ordered Hg0.5Zn0.5Te (space group P3m1, No. 156) | LDA | lowest optical phonon at the zone centre (negative if imaginary) 26.67 cm⁻¹
Co2IrAg (space group Pmm2, No. 25) | MACE-MPA-0 (machine-learned potential) | lowest optical phonon at the zone centre (negative if imaginary) 83.50 cm⁻¹
β-Si3N4 (space group P63/m), -2% uniaxial strain along [1-100] | r2SCAN | lowest optical phonon at the zone centre (negative if imaginary) 177.7 cm⁻¹
GeSi4C5 (space group P3m1), on the lattice of SnSi4C5 | GFN1-xTB (tight binding) | lowest optical phonon at the zone centre (negative if imaginary) 118.0 cm⁻¹
YScN2 (space group P4/mmm, No. 123) | MACE-MPA-0 (machine-learned potential) | lowest optical phonon at the zone centre (negative if imaginary) -81.66 cm⁻¹
LiNbO3-type magnesium titanate | PBE | lowest optical phonon at the zone centre (negative if imaginary) 235.0 cm⁻¹ | mean electronic relative permittivity 5.035 | long-wavelength refractive index (mean over directions) 2.244 | birefringence (extraordinary less ordinary index) -0.133; vs measured: MgTiO3 (geikielite (hexagonal), R-3): refractive index = 2.19 (mean index)
InGaAlP3 (space group P3m1, No. 156), +3% shear, axes [0001] and [11-20] | PBE | lowest optical phonon at the zone centre (negative if imaginary) 58.92 cm⁻¹
MnFe4Ni11 (space group Cm) | MEAM (force field) | lowest optical phonon at the zone centre (negative if imaginary) 74.86 cm⁻¹
rock-salt rubidium bromide (space group Fm-3m, No. 225), +3% (110) biaxial strain | PBEsol | lowest optical phonon at the zone centre (negative if imaginary) 67.01 cm⁻¹ | mean electronic relative permittivity 2.561 | long-wavelength refractive index (mean over directions) 1.600; vs measured: unstrained RbBr (Fm-3m): refractive index = 1.553 (powder, at 589 nm, grain immersion in white light); unstrained RbBr (NaCl type, Fm-3m): electronic permittivity = 2.3 (infrared reflectivity oscillator fit)
B2AsSb (space group P-4m2, No. 115), -2% (001) biaxial strain | WC | lowest optical phonon at the zone centre (negative if imaginary) 149.3 cm⁻¹
TiCo (space group Pm-3m, No. 221), -1.5% (001) biaxial strain | r2SCAN | lowest optical phonon at the zone centre (negative if imaginary) 251.0 cm⁻¹
Cs3CuF5 (space group P4/mbm, No. 127) | MACE-MPA-0 (machine-learned potential) | lowest optical phonon at the zone centre (negative if imaginary) -59.07 cm⁻¹
Ag3CuCo2Sn2 (space group Amm2, No. 38) | PET-OMat-S (machine-learned potential) | lowest optical phonon at the zone centre (negative if imaginary) 56.02 cm⁻¹
KLiMn2O4 (space group Pmm2) | SevenNet-0 (machine-learned potential) | lowest optical phonon at the zone centre (negative if imaginary) -91.45 cm⁻¹
HfZr3Se8 (space group P-3m1) | r2SCAN+rVV10 | lowest optical phonon at the zone centre (negative if imaginary) 59.74 cm⁻¹
zirconium disulfide, sheet | PET-MAD-S 1.6 (machine-learned potential) | lowest optical phonon at the zone centre (negative if imaginary) 164.1 cm⁻¹